Calculated properties

According to r2SCAN+D4, Ca2MgO3 (space group Immm) (at 1.5 GPa) (remark: without LO-TO splitting) has a top zone-centre optical mode of 490 cm-1.

At the LDA level, Mg2Si (space group Fm-3m) (+2.4% uniaxial strain along [001]) (remark: without LO-TO splitting) shows a top zone-centre optical mode of 284 cm-1. As measured, unstrained Mg2Si (Fm-3m) has a highest zone-centre phonon of 267 cm⁻¹ (at 300 K).

At the PBEsol level, ZrTiAs (space group I4/mmm) (remark: without LO-TO splitting) shows a top zone-centre optical mode of 352 cm-1.

At the CHGNet 0.3.0 (machine-learned potential) level, intermetallic NbAgCo3Ni (space group R3m) (remark: without LO-TO splitting) shows a top zone-centre optical mode of 257 cm-1.

According to PBEsol, Ta2ZrSi2C5 (space group P3m1) (on the lattice of Ta2TiSi2C5) (remark: without LO-TO splitting) has a top zone-centre optical mode of 809 cm-1.

At the r2SCAN level, Ba2SrCaO4 (space group P2/m) (remark: without LO-TO splitting) shows a top zone-centre optical mode of 438 cm-1.

At the rVV10 level, PS (space group C2/c) (at 2 GPa) (remark: without LO-TO splitting) shows a top zone-centre optical mode of 441 cm-1.

According to PET-OMat-S (machine-learned potential), intermetallic NiCoAl (space group Cmcm) (remark: without LO-TO splitting) has a top zone-centre optical mode of 351 cm-1.